DFT results

Crystal  Symmetry  System  Method  Remark  Result  lab value
tetragonal TaSrNO2  P4mm  -  WC  -  volume 13.3 Å³ per atom  -
monoclinic Ag2KSbSe3S  Cm  -  DFT-PBEsol  doubtful  mean electronic relative permittivity 9.793; long-wavelength refractive index (mean over directions) 3.129  -
cubic PtIrNb6  Pm-3  -  DFT-r2SCAN  -  volume 17.2 Å³ per atom  -
tetragonal Pb2Cl5F  I4mm  -  MS2  doubtful: it includes the strain energy of another functional's geometry  energy of formation -1.00 eV per atom  -
thortveitite (scandium disilicate)  C2/m  -3% biaxial strain in the (100) plane  DFT-r2SCAN  -  lattice constant a 6.638 Å; lattice constant b 8.244 Å; lattice constant c 4.548 Å; density 3.512 g/cm³; mean distance to the nearest neighbour 1.699 Å; shortest distance from O to its first shell of neighbours 1.613 Å  Sc2Si2O7 (C2/m): a = 6.503, b = 8.498, c = 4.682 Å (structure refinement, on the paper's own axes); unstrained Sc2Si2O7 (thortveitite, C2/m): density = 3.3 g/cm³
K2AgSb  Cmcm  -0.75% uniaxial strain along [100]  DFT-r2SCAN  -  volume 34.1 Å³ per atom  unstrained K2AgSb (C2221): volume = 33.97 Å³/atom (diffraction)
monoclinic HgAg2SiSTe3  Cm  -  MACE-MPA-0 (machine-learned potential)  -  volume 30.9 Å³ per atom  -
cubic InCoPtSc  F-43m  -  DFT-PBEsol  -  bulk modulus 150 GPa  -
P  R-3m  at 2 GPa  r²SCAN+D3(BJ)  without LO-TO splitting  top optical phonon 615 cm⁻¹  P (orthorhombic A17 black phosphorus, Cmce) at ambient pressure: highest zone-centre phonon = 467 cm⁻¹ (Raman)
hexagonal PbAuLa  P63mc  -  DFT-PBEsol  -  bulk modulus 71 GPa  -
tetragonal Hg2SiS4  I-4  -  DFT-r2SCAN  -  static permittivity 15.7  -
zinc-blende AlAs  F-43m  +1.5% biaxial strain in the (110) plane, other dimensions held  evGW0@r²SCAN  -  theoretical smallest direct gap 2.974 eV  unstrained AlAs (zincblende, F-43m): smallest direct gap = 3.02 eV (300 K, earlier measurement quoted from literature)
monoclinic Pb3Ca2BaS6  C2/m  -  WC  -  hole mass (harmonic mean over directions) 0.329 m_e; highest zone-centre vibration of the computed cell 253.7 cm⁻¹; energy of mixing from CaPbS2 and BaPbS2 in the R-3m structure 13.88 meV/atom  -
orthorhombic GaIn5P5Sb  Pmm2  -  DFT-PBEsol  -  volume 25.8 Å³ per atom  -
orthorhombic TaCs3O2S2  Imm2  at 0.5 GPa  DSH  -  theoretical band gap 5.66 eV  -
monoclinic ordered LiGa0.5Al0.5SeS  C2  on the lattice of Li2InAlSe2S2  DFT-r2SCAN  without LO-TO splitting  top optical phonon 409 cm⁻¹  -
orthorhombic ordered In0.5Al0.5P0.5As0.5  Pmm2  -  GFN1-xTB (tight binding)  without LO-TO splitting  top optical phonon 396 cm⁻¹  -
triclinic ordered CuIn0.5Al0.5Se0.5S1.5  P1  -  DFT-r2SCAN  -  theoretical band gap 1.03 eV  -
tetragonal ordered W0.5Mo0.5Ge0.5Si1.5  P4/mmm  -  PET-OMAD-S (machine-learned potential)  without LO-TO splitting  top optical phonon 419 cm⁻¹  -
MgY2Ag  Fm-3m  -  DFT-PBEsol  -  volume 24.6 Å³ per atom  -
rhombohedral Ta3WZr2  R-3m  -  DFT-PBEsol  -  lowest optical phonon at the zone centre (negative if imaginary) 91.97 cm⁻¹; resistivity from phonons at 300 K (in the basal plane) 50.41 μΩ cm; resistivity from phonons at 300 K (along c) 45.79 μΩ cm; electron-phonon coupling constant λ 0.764; electrons' mean free path at 300 K 1.976 nm  -
CuAg  P-6m2  -  DFT-r2SCAN  -  energy of formation 0.16 eV per atom  -
TiGaSi  Cmcm  at 9 GPa  DFT-r2SCAN  -  volume 14.0 Å³ per atom  -
trigonal SnIn2Rh2  P-3m1  -3% biaxial strain in the (0001) plane  DFT-r2SCAN  doubtful  energy relative to the unstrained cell 25.60 meV/atom  -
tetragonal ZnRh2TiLa  I-4m2  -  r²SCAN+rVV10  -  volume 18.7 Å³ per atom  -
GaAlN2  P-4m2  at 5 GPa  SG4  -  theoretical smallest direct gap 2.845 eV  -
tetragonal NiCo2W  P4/mmm  -  DFT-r2SCAN  without LO-TO splitting  top optical phonon 257 cm⁻¹  -
monoclinic ordered Cs2Te0.5Se0.5S2  Cm  -  DFT-PBEsol  -  mean electron mass 0.58 electron masses  -
trigonal W7Mo2  P-3m1  -  MACE-MPA-0 (machine-learned potential)  -  bulk modulus 353 GPa  -
monoclinic ordered WNbTe2.5Se1.5  Pm  -  r²SCAN+rVV10  -  energy of formation -0.48 eV per atom  -
orthorhombic TiSc2O5  Cmc21  -  DFT-HSE06  without LO-TO splitting  top optical phonon 949 cm⁻¹  -
tetragonal Ta2Se  P4/nmm  -  BEEF-vdW  -  volume 19.8 Å³ per atom  volume = 18.67 Å³/atom (diffraction)